Computed values

Rb₂AsOF₅ (I4mm), neutral rubidium-site vacancy, 36-atom supercell, referenced to the pure elements by r2SCAN+D3(BJ)-ATM -> ΔE_f 6.0 eV
MoSn₃S₄Te₄ (Cm) by rMS-RPBEl -> DOS near E_F (about ±0.4 eV) 0.484 states/eV per atom
Cr₃Pt₂Au₃ (Cmmm) by DFT-LDA (remark: not the ground state) -> DOS near E_F (about ±0.4 eV) 1.124 states/eV per atom, spin polarization around the Fermi energy 46.39 %, maximum site-projected spin moment 3.267 μB
Ti₃TaN (Pm3̄m), neutral nitrogen-site vacancy, 40 atoms/cell by HSE06 hybrid DFT -> DOS near E_F (about ±0.4 eV) 0.479 states/eV per atom
BeHg₅Te₆ (Cm), (010)-oriented surface, film 6.7 angstroms in thickness by r2SCAN meta-GGA -> calculated lowest direct band-gap energy E_dir 1.311 eV
PdAuNiSn₂ (P3m1) by MACE-MPA-0 (machine-learned potential) -> atomic volume 19 Å3/atom
inverse Heusler Fe₂CoGe, scandium at the cobalt position, 1 out of 8 by r2SCAN meta-GGA -> substitution energy 0.4 eV
CsNaHgTe₂ (I4̄m2) by SevenNet-l3i5 (machine-learned potential) -> C44 4.15 GPa, Poisson's ratio (Hill) 0.331, aggregate compressional wave velocity V_P 2.098 km s⁻¹, transverse wave speed c_T in a polycrystalline solid 1.054 km s⁻¹, elastic-constant Debye temperature T_D 104.9 K
BaNiAuP (P4/nmm), (100)-oriented surface, film 7.7 angstroms in thickness by optB86b-vdW -> DOS near E_F (about ±0.2 eV) 0.748 states/eV per atom
Ta₂CN (P6̄m2), silicon at the carbon position, 1 out of 8 by PET-OMAD-S (machine-learned potential) -> substitution energy 2.9 eV
Zr₈Zn₇Cu (Fd3̄m), two widely spaced dopants by r2SCAN meta-GGA (remark: doubtful) -> defect pairing energy (negative when pairing is favourable) 0.071 eV
ZrCoGa₂ (Cmcm) by HSE06 hybrid DFT -> calculated band gap E_g 0.0 eV
MgCd2S3 (Cm) by HSE06 hybrid DFT -> calculated maximum gap around the Fermi energy 2.784 eV, calculated ε(lowest unoccupied) − ε(highest occupied) 2.784 eV
Mg₃STe₂ (Imm2) by B1WC -> calculated band gap E_g 2.8 eV
YZr3C2S2 (P3m1), (11-20) surface, 3.4 Å film by r2SCAN meta-GGA -> average distance from each atom to its closest neighbor 2.273 Å, film thickness (nucleus to nucleus) 2.955 Å, shortest interatomic distance d_min 2.119 Å
iridium diphosphide (P2₁/c) by HLE17 -> calculated band gap E_g 0.4 eV [experiment: optical gap 1.1 eV (arsenopyrite, single crystal, 295 K, contains 0.24 wt% Sn and 0.006 wt% Cu, optical absorption)]
LaTa2Fe3 (P4/mmm), (110) surface, 6.4 Å film by optPBE-vdW -> total magnetic moment per atom 0.4 Bohr magnetons per atom
Ta₂W₂MoS₁₀, neutral tantalum-site vacancy (site 1 of 2) in a sheet, 30 atoms/cell by r2SCAN meta-GGA -> height difference Δz between the highest and lowest atoms 3.127 Å, mean outward relaxation of the nearest neighbours around the defect 0.071 Å, greatest distance moved by any host atom 0.155 Å
strontium zincate (Pna2₁), (100)-oriented surface, film 9.4 angstroms in thickness by optPBE-vdW -> IP 3.8 eV
Co₃Ni₃Cu₁₀ (Cmmm) by EAM (force field) -> polycrystalline shear modulus in the Voigt-Reuss-Hill approximation 63.72 GPa, polycrystalline Young's modulus (Hill) 164.1 GPa, maximum phonon frequency at Γ (simulation cell) 295.9 1/cm, formation energy referenced to the Fmmm phases of Ni₃Cu₅ and Co₃Cu₅ 0.295 meV/atom, Poisson's ratio (Hill) 0.288, aggregate compressional wave velocity V_P 4.898 km s⁻¹
indium sulphide (P2₁/m), (010)-oriented surface, film 13.6 angstroms in thickness by DFT (PBEsol) -> average distance from each atom to its closest neighbor 2.480 Å, film thickness (nucleus to nucleus) 12.49 Å, shortest interatomic distance d_min 2.381 Å
Cd₄HgS₄Te (Cm), (010)-oriented surface, film 8.4 angstroms in thickness by DFT (PBEsol) -> surface energy 0.3 J/m²
rock-salt magnesium selenide, rhenium at the magnesium position, 1 out of 16 by r2SCAN meta-GGA -> total spin magnetic moment of the cell 0.998 μB, maximum site-projected spin moment 0.903 μB
alpha-cristobalite SiO2 (P41212), (101) surface, 4.1 Å film by HISS -> calculated lowest direct band-gap energy E_dir 8.406 eV [experiment: bulk SiO2 (P42/mnm): optical gap 8.75 eV (single crystal, 290 K, optical absorption threshold)]